Calculated properties

Q: What does DFT-PBE give for ordered Zn$_{0.5}$Cd$_{0.5}$S$_{0.5}$Se$_{0.5}$ [Pm] (remark: doubtful)?
A: The static dielectric constant is 11.

Task: estimate the DFT-PBEsol result for cristobalite-type BPO$_{4}$ [I$\bar{4}$].
Answer: static dielectric constant 5

Task: estimate the DFT-PBE result for MgCdIn4O8 [F-43m].
Answer: static dielectric constant 11

Q: What does DFT-PBE give for gahnite (ZnAl$_{2}$O$_{4}$)?
A: The static dielectric constant is 9.
When it is measured, the static permittivity is 8.71 (spinel, microwave frequency, transparent SPS ceramic).

Task: estimate the r²SCAN+D4 result for ordered Mg$_{0.25}$Cd$_{0.5}$Zn$_{0.25}$S [Pm].
Answer: static dielectric constant 8

Q: What does DFT (r2SCAN) give for ordered Sn$_{0.25}$Si$_{0.25}$Ge$_{0.5}$O$_{2}$ [C2]?
A: The static dielectric constant is 5.

Task: estimate the DFT-PBE result for K$_{2}$Se$_{3}$ [Cmc2$_{1}$] (remark: doubtful).
Answer: static dielectric constant 11

Task: estimate the DFT-PBEsol result for ordered Sn$_{0.25}$Ge$_{0.25}$Si$_{0.5}$O$_{2}$ [Pm].
Answer: static dielectric constant 12

Task: estimate the DFT-PBEsol result for ZnGeN$_{2}$ [R$\bar{3}$m] (remark: doubtful).
Answer: static dielectric constant 58

Task: estimate the DFT-PBEsol result for Mg$_{2}$PCl [P$\bar{6}$m2] (remark: doubtful).
Answer: static dielectric constant 10

Q: What does DFT-PBE give for Sc$_{3}$Al$_{2}$GaN$_{6}$ [C2/m]?
A: The static dielectric constant is 39.

Task: estimate the DFT-PBEsol result for trigonal K$_{2}$GeF$_{6}$.
Answer: static dielectric constant 7

Task: estimate the DFT-PBE result for GaAlB2N4 [P3m1].
Answer: static dielectric constant 11

Task: estimate the DFT-PBE result for ordered Mg$_{0.25}$Zn$_{0.75}$O [Pm$\bar{3}$m].
Answer: static dielectric constant 23

Q: What does DFT-PBEsol give for Cs$_{5}$RbO$_{6}$ [Imm2]?
A: The static dielectric constant is 7.

Q: What does DFT-PBE give for ordered HfSi$_{0.5}$Ge$_{0.5}$O$_{4}$ [Immm]?
A: The static dielectric constant is 23.

Q: What does DFT (r2SCAN) give for Ac4O4BrCl3 [I4mm]?
A: The static dielectric constant is 13.

Q: What does DFT-PBEsol give for ordered MgS$_{0.75}$Te$_{0.125}$Se$_{0.125}$ [Pm]?
A: The static dielectric constant is 7.

Task: estimate the PBE+U+D3(BJ) result for ordered ZnTe$_{0.25}$S$_{0.75}$ [P$\bar{4}$3m].
Answer: static dielectric constant 10

Q: What does DFT-PBE give for rock-salt SrSe [Fm$\bar{3}$m]?
A: The static dielectric constant is 12.
As measured, it has a static permittivity of 8.5.

Task: estimate the DFT-PBEsol result for GaAl$_{2}$P$_{2}$As [Cm].
Answer: static dielectric constant 12

Task: estimate the DFT-PBE result for Ga$_{2}$Te$_{2}$S [Cc] (remark: doubtful).
Answer: static dielectric constant 14

Q: What does DFT-PBE give for Cs₂AgGaF₆ [Fm3̄m]?
A: The static dielectric constant is 9.

Q: What does DFT (r2SCAN) give for ordered Na$_{0.25}$Li$_{0.75}$F [Pm$\bar{3}$m]?
A: The static dielectric constant is 19.